First-principles data

[GGA-PBEsol] cubic TaRhCu₄ in F4̄3m, cubic: B_0 = 220 GPa
[PET-OMat-S (machine-learned potential)] ScIr2RhB2 in Cmmm: B_0 = 243 GPa
[GGA-PBEsol] tetragonal MnCo₅Pd₂ in I4/mmm, tetragonal: B_0 = 201 GPa
[GGA-PBEsol] scheelite-type LuVO₄ in I4₁/a, tetragonal: B_0 = 162 GPa; vs measured: LuVO4 (I41/amd): bulk modulus 147 GPa (powder, high-pressure X-ray diffraction in methanol-ethanol)